Computed values

LAK gives CsCl-type CoGa (biaxially strained by -4.5% in the (001) plane, cell otherwise fixed) a N(E) within ~0.2 eV of E_F of 0.488 states/eV per atom, a Fermi velocity averaged over the Fermi surface of 2.895 10⁵ m/s, a total energy per atom referenced to zero strain of 67.03 meV per atom and an average in-plane stress (tensile positive) of -22.91 GPa. HSE06@PBE gives BrN4SiY3 [P-43m] (shear strain of +4.5% between the [110] and [001] directions) a calculated E_gap of 2.93 eV. PBEsol gives brunogeierite (Fe2GeO4) (pressure: 6 GPa) a total magnetic moment per atom of 1.14 μ_B/atom. PBEsol predicts that Mg2O6SnZr [Fm-3m] (remark: without LO-TO splitting) has a highest phonon wavenumber at q = 0 (without LO–TO splitting) of 902 1/cm. PET-OMat-S (machine-learned potential) gives AgInO [Cmme] (pressure: 15 GPa) (remark: doubtful: it relaxed to a cell whose proportions differ from the given one's by over 8%) a V/N of 15.5 Å³ per atom. As measured, TeO2 (P43212) has a shear modulus of 20.4 GPa (paratellurite, 298 K, isotropic average), a Young's modulus of 45 GPa, a C11 of 56.12 GPa (tetragonal, single crystal, 298 K), a C12 of 48.6 GPa, a C13 of 22 GPa (tetragonal, single crystal) and a C33 of 105.1 GPa (paratellurite, single crystal, 293 K). PBE gives TeO2 [P43212] a VRH shear modulus G of 29.37 GPa, an E_VRH of 71.36 GPa, a single-crystal elastic constant C11 of 53.93 GPa, a single-crystal elastic constant C12 of 39.92 GPa, a single-crystal elastic constant C13 of 18.93 GPa and a single-crystal elastic constant C33 of 119.5 GPa. r2SCAN+D3(BJ)-ATM predicts that Hf2KLaO6 [P4/mmm] (pressure: 1.5 GPa) has a lowest optical-branch frequency at the BZ center (negative for an imaginary mode) of -41.83 1/cm. LDA predicts that O6Si2Ti [C222] ((100) plane strained biaxially by +1.2%) (remark: doubtful) has a hole effective mass m_h* harmonically averaged over directions of 2.071 m_e. In experiments on Co3S4 (cubic thiospinel, Fd-3m), the highest zone-centre phonon is 389 cm⁻¹ (film, Raman spectroscopy). RPBE gives linnaeite (Co3S4) ((001) plane strained biaxially by +2.25%) (remark: without LO-TO splitting) a highest phonon wavenumber at q = 0 (without LO–TO splitting) of 374 1/cm. Experiment gives Cd0.5Zn0.5S0.5Se0.5 (wurtzite, P63mc) a band gap of 2.45 eV (film, 300 K, optical transmission). HSE06@PBE predicts that ZnCdSSe [Pm] (+1% uniaxial strain along [010]) has a calculated E_gap of 1.87 eV. Experimentally, SiO2 (amorphous) has an electron mass of 0.5 m_e (film, tunnelling effective mass, thermally grown thin oxide, Fowler-Nordheim tunnelling). PBE+D3(BJ) predicts that SiO2 [P6222] (+1% biaxial strain in the (11-20) plane) has a CBM effective mass of 0.53 m_e. PBE gives CdLi2O4Si [C2221] (+1.5% axial strain in the [001] direction) a total energy per atom referenced to zero strain of 0.618 meV per atom and an applied uniaxial stress (σ > 0 for tension) of 1.210 GPa. PET-OMat-S (machine-learned potential) predicts that AlGa2In3N6 [P3m1] (-3% axial strain in the [11-20] direction) has a V/N of 13.5 Å³ per atom. LAK predicts that ClCuMgP [Pmm2] has a N(E) within ~0.2 eV of E_F of 0.218 states/eV per atom and a Fermi velocity averaged over the Fermi surface of 4.926 10⁵ m/s. PBEsol gives NbO6Sr2Ti [P4/mmm] a N(E) within ~0.2 eV of E_F of 0.194 states/eV per atom. vdW-DF-cx gives AgB2C2In [P-3m1] (in the LiAgB2C2 lattice) a calculated E_gap of 0.00 eV. As measured, InF3 (R-3c) has a band gap of 8.2 eV. PBE+D2 predicts that InF3 [R-3c] has a calculated minimum direct band gap of 4.297 eV. PET-OMat-S (machine-learned potential) gives β-NaFeO2-type MgN2Si (+2% axial strain in the [100] direction) a total energy per atom referenced to zero strain of 3.333 meV per atom and an applied uniaxial stress (σ > 0 for tension) of 4.999 GPa. HSE06@PBE predicts that GeO8SiSn2 [I-4] has a calculated E_gap of 2.98 eV. PBE gives ordered In0.5Ga0.5Se [I4/mcm] (+0.8% axial strain in the [100] direction) a calculated E_gap of 0.23 eV. PET-OMAD-S (machine-learned potential) predicts that ZrPdCo2Si4 [Pm] (at 8 GPa) has a V/N of 12.9 Å³ per atom. PBEsol+D3 gives a two-dimensional crystal of GaTe (in the GaSe lattice) an electron affinity χ of 3.62 eV. HSE06@PBE predicts that a sheet of CdHgBr4 (+0.8% uniaxial strain in its plane, at right angles to a shortest lattice vector) has a calculated minimum direct band gap of 3.237 eV. MACE-MPA-0 (machine-learned potential) predicts that GeN4O2SiTi2 [P1] ((001) plane strained biaxially by +1%) has a V/N of 15.3 Å³ per atom. PBEsol gives ordered Ga0.5Al0.5Sb [R3m] (-0.75% axial strain in the [0001] direction) a total energy per atom referenced to zero strain of 0.494 meV per atom and an applied uniaxial stress (σ > 0 for tension) of -0.691 GPa. PBE+D3(BJ) predicts that MoReS2Se2 [Cm] ((100) plane strained biaxially by +0.8%) has a cell parameter a of 12.43 Å, a lattice parameter b of 3.197 Å, a unit cell dimension c of 5.599 Å, a ρ of 7.617 g/cm^3, an average nearest-neighbour interatomic distance of 2.430 Å and a minimum first-shell coordination distance d_min of Mo of 2.398 Å. PBE+D3(BJ) predicts that AuClTe2 [Cmcm] ([100] axis strained by +1%, remaining dimensions unchanged) has a calculated E_gap of 0.00 eV. WC gives Na5RbS6 [Amm2] (biaxially strained by +3% in the (010) plane, cell otherwise fixed) a CBM effective mass of 0.39 m_e. LDA gives ordered Mg0.25Zn0.75O [P3m1] (-0.8% axial strain in the [1-100] direction) a V/N of 11.4 Å³ per atom. PBE gives In2AlPSb2 [P3m1] a V/N of 30.9 Å³ per atom. LDA predicts that ordered CdS0.5Se0.5 [P3m1] (remark: without LO-TO splitting) has a highest phonon wavenumber at q = 0 (without LO–TO splitting) of 274 1/cm. mBJ predicts that AlInN5Y3 [Cm] has a CBM effective mass of 0.80 m_e.